DFT results

| Compound | Space group | Case | Method | Result | experiment |
|---|---|---|---|---|---|
| Ta4GeC2P | P-6m2 | - | r²SCAN-L | formation energy from the elements -0.6 eV atom⁻¹ | - |
| antifluorite Mg2Si | - | uniaxial strain ∥ [111]: +1% | vdW-DF-C09 | calculated band-gap energy 0.2 eV | unstrained Mg2Si (Fm-3m): band gap 0.77 eV (extrapolated to 0 K) |